Computed values

Q: What does DFT (r2SCAN) give for tetragonal La$_{5}$PTe$_{4}$ (I4/mmm)?
A: The volume is 33.0 Å³ per atom.

Q: What does DFT (r2SCAN) give for monoclinic Pb$_{2}$VO$_{8}$Se$_{2}$Cl (P2$_{1}$)?
A: The shear modulus is 25 GPa and the Young's modulus is 61 GPa.

Task: estimate the DD-RSH-CAM, as a correction to r2SCAN+rVV10 result for the hexagonal GaInO$_{3}$(10$\bar{1}$0) surface.
Answer: ionisation energy by DD-RSH-CAM 8.17 eV and electron affinity by DD-RSH-CAM 3.48 eV

Task: estimate the hybrid DFT (HSE06) result for tetragonal ordered In$_{0.5}$Al$_{0.5}$Sb (P$\bar{4}$m2).
Answer: volume 32.0 Å³ per atom

Task: estimate the DFT (r2SCAN) result for ScInN2 (Pmc21).
Answer: volume 14.9 Å³ per atom

Task: estimate the r2SCAN+rVV10 result for CdI2-type zirconium diselenide.
Answer: shear modulus 24 GPa and Young's modulus 58 GPa

Task: estimate the r2SCAN+rVV10 result for monoclinic NbFeSe$_{3}$ (P2$_{1}$/m).
Answer: volume 22.0 Å³ per atom

Task: estimate the the study of a defect in HSE06 (with r2SCAN+rVV10's lattice and size correction) result for lithium in an interstitial position (Li$_{i}$) in orthorhombic vanadium pentoxide (Pnma).
Answer: defect's donor level by HSE06, below the conduction-band bottom 0.83 eV and defect's deepest level by HSE06, from the nearer band edge 0.83 eV

Task: estimate the r2SCAN+rVV10 result for tetragonal LiRbSe (P4/nmm).
Answer: net magnetic moment 0.00 μB per atom

Task: estimate the r2SCAN+rVV10 result for orthorhombic Er$_{2}$BaSe$_{4}$ (Pnma).
Answer: volume 28.0 Å³ per atom
Experimentally, Er2BaSe4 (Pnma) has a volume of 27.92 Å³/atom (100 K, diffraction).

Task: estimate the DFT (r2SCAN) result for the tetragonal NiMn$_{2}$(105) surface (I4/mmm).
Answer: work function 4.09 eV

Q: What does r2SCAN+D4 give for the (10-3) surface of TiTe3 (P21/m) (remark: perhaps lowered by a distortion)?
A: The surface energy is 0.22 J/m².

Task: estimate the DFT (r2SCAN) result for rhombohedral molybdenum triboride (R$\bar{3}$m).
Answer: density 5.83 g/cm³, energy above competing phases 2 meV/atom, cohesive energy 6.39 eV/atom and states at Fermi level 0.11 per eV per atom

Q: What does DFT (r2SCAN) give for the tetragonal In$_{3}$CuSb$_{2}$Te$_{2}$(001) surface (P$\bar{4}$m2) (remark: on (001), next to Cu and Te)?
A: The barrier to splitting gaseous H2 in r2SCAN is 1.805 eV, the energy of H2's fragments side by side in r2SCAN is 1.74 eV and the transition-state energy for splitting H2 in r2SCAN is 1.80 eV.

Task: estimate the DFT (r2SCAN) result for the spinel zinc orthostannate(310) surface (Fd$\bar{3}$m).
Answer: surface energy 1.31 J/m²

Task: estimate the DFT (r2SCAN) result for Pb2TeS (R-3m).
Answer: formation energy -0.56 eV per atom

Task: estimate the DFT (r2SCAN) result for the (001) surface of SrO2 (I4/mmm) (remark: on (001), next to O).
Answer: energy of CH4's fragments side by side in r2SCAN -1.59 eV

Task: estimate the DFT (r2SCAN) result for tetragonal AlHf$_{4}$P (I422).
Answer: density 11.39 g/cm³, energy above competing phases -16 meV/atom, cohesive energy 6.16 eV/atom and states at Fermi level 0.34 per eV per atom

Task: estimate the DFT (r2SCAN) result for CaYNi (Cmcm).
Answer: formation energy -0.22 eV per atom

Q: What does DFT (r2SCAN) give for cubic Cu$_{2}$Zr$_{4}$N (Fd$\bar{3}$m)?
A: The largest atomic moment is 0.11 μB, the magnetisation is 0.11 T, the size of the spin polarisation at Fermi level is 20 % and the lead of parallel spins over the best other order is 4 meV per magnetic atom.

Q: What does r2SCAN+rVV10 give for orthorhombic copper germanium telluride (Imm2)?
A: The elongation of the equilibrium shape is 1.05, the flatness of the equilibrium shape is 1.05, the share of the equilibrium shape on its main form of face is 31 %, the mean surface energy of the equilibrium shape is 0.49 J/m², the formation energy of a 5 nm particle is 0.005 eV per atom and the sphericity of the equilibrium shape is 0.95.

Task: estimate the PBE0 result for Ba7YbO2(O2)7 (Cm).
Answer: volume 16.5 Å³ per atom

Q: What does DFT (r2SCAN) give for tetragonal AlGa$_{3}$Pd$_{9}$Mn$_{3}$ (P4/mmm)?
A: The energy of the cheapest swap of two unlike atoms is -0.38 eV.

Q: What does DFT (r2SCAN) give for cubic TlTcZr$_{2}$ (Fm$\bar{3}$m)?
A: The shear modulus is 29 GPa and the Young's modulus is 82 GPa.